{"compound": "GeAs", "space_group": "C2/m", "method": "HSE06 hybrid DFT", "calculated E_gap [eV]": 1.26, "measured": "band gap = 0.8 eV (monoclinic layered, single crystal, 77 K, scanning tunnelling spectroscopy)"}
{"compound": "hexagonal Al4SiC4", "system": "(0001) slab", "method": "r²SCAN+rVV10", "surface energy [J/m²]": 1.34}